## MoWN2 in P-6m2
r²SCAN results
remark: without LO-TO splitting
ω_max(Γ): 507 cm⁻¹

## hexagonal Al₂Nb in P6/mmm
GGA-PBE results
volume: 16.4 Å³ per atom

## cubic zinc monoxide (ZnO) in F-43m
DFT-LDA results
calculated smallest direct gap: 0.696 eV
experiment: band gap 3.27 eV (zinc blende)

## cubic Ag₃KCl₄ in Pm-3m
GGA-PBE results
bulk elastic modulus: 34 GPa

## zincblende zinc monoselenide in F-43m, at 1.5 GPa
GGA-PBE results
hole eff. mass (directional harmonic avg.): 0.225 m_e
experiment: ZnSe (zincblende, F-43m) at ambient pressure: hole mass 0.6 m_e (300 K)

## α-quartz silicon(IV) oxide in P3₁21, +1% biaxial strain in the (0001) plane
GGA-PBEsol results
unit cell dimension a: 5.008 Å
c lattice constant: 5.446 Å
ρ_calc: 2.530 g cm⁻³
average distance from each atom to its closest neighbor: 1.621 Å
shortest bond length from Si to its first coordination sphere: 1.621 Å
first-shell Si bond distance (max.): 1.624 Å
experiment: unstrained SiO2 (quartz, P3121): density 2.648 g/cm³ (single crystal, 298 K); unstrained SiO2 (α-quartz, P3121): a = 4.91, c = 5.41 Å

## rhombohedral AlBAs₂ in R3m
PET-OMAD-S (machine-learned potential) results
volume: 18.2 Å³ per atom

## cubic elemental iron (Fe) in Fm-3m
GGA-PBE results
remark: doubtful
volume: 10.2 Å³ per atom
experiment: volume 11.58 Å³/atom (diffraction)

## zincblende cadmium(II) selenide in F-43m, at 4 GPa
GGA-PBEsol results
bulk elastic modulus: 70 GPa
experiment: CdSe (wurtzite, P63mc) at ambient pressure: bulk modulus 53 GPa

## orthorhombic WNbC in Pmn2₁
PW91 results
calculated Eg: 0.00 eV

## tetragonal Mo₂Ti in I4/mmm
r²SCAN results
bulk elastic modulus: 202 GPa

## tetragonal Al₂NiRh in P4/mmm
MACE-MPA-0 (machine-learned potential) results
elastic stiffness c44: 107.9 GPa
νH: 0.295
isotropic aggregate VP: 6.525 km/s
S-wave velocity of the polycrystalline material: 3.521 km/s
ΘD (elastic): 500.2 K

## tetragonal PdO in P42/mmc
SCAN results
volume: 12.4 Å³ per atom
experiment: volume 12.23 Å³/atom (diffraction)

## Sc2AsP in P4/mmm
GGA-PBEsol results
bulk elastic modulus: 98 GPa

## cubic AuCaP in F-43m
WC results
calculated Eg: 0.00 eV

## rhombohedral Mg₃S₂ in R32
PET-OMat-S (machine-learned potential) results
wavenumber of the lowest-lying optical phonon at the Brillouin zone centre (negative if imaginary): 46.13 cm⁻¹

## tetragonal AlCuAg₂ in I-4m2
AM05 results
density of states within about 0.2 eV of the Fermi energy: 0.300 states/eV per atom
avg. Fermi velocity vF: 10.10 10⁵ m/s

## tetragonal rutile tin(IV) oxide, +1.5% biaxial strain in the (001) plane
DFT-LDA results
CBM effective mass: 0.18 m_e
experiment: unstrained SnO2 (P42/mnm): electron mass 0.3 m_e (density-of-states)

## rhombohedral MgGeO₂ in R-3m
SevenNet-l3i5 (machine-learned potential) results
VRH shear modulus G: 57.32 GPa
E_VRH: 155.9 GPa
elastic stiffness c11: 242.6 GPa
elastic stiffness c12: 111.1 GPa
elastic stiffness c13: 168.4 GPa
elastic stiffness c33: 371.1 GPa

## monoclinic ordered Zn₀.₇₅Cd₀.₂₅Se in Cm
GGA-PBEsol results
enthalpy of formation: -0.62 eV atom⁻¹

## Mg3As2 in P-3m1, on the lattice of Mg3Sb2
GGA-PBEsol results
average distance from each atom to its closest neighbor: 2.837 Å
avg. NN distance at the As site (7 neighbors): 2.944 Å

## layered lithium cobalt dioxide in R-3m, -0.75% biaxial strain in the (0001) plane
mBJ results
calculated Eg: 3.90 eV

## rhombohedral YRbS₂ in R-3m, -2% biaxial strain in the (0001) plane
PET-OMat-S (machine-learned potential) results
strain energy: 6.618 meV per atom
mean in-plane stress σ∥ (positive = tensile): -1.964 GPa

## tetragonal niobium monophosphide (NbP) in I4₁md, at 6 GPa
GGA-PBEsol results
bulk elastic modulus: 228 GPa
experiment: NbP (I41md) at ambient pressure: bulk modulus 207 GPa (synchrotron XRD in a diamond anvil cell)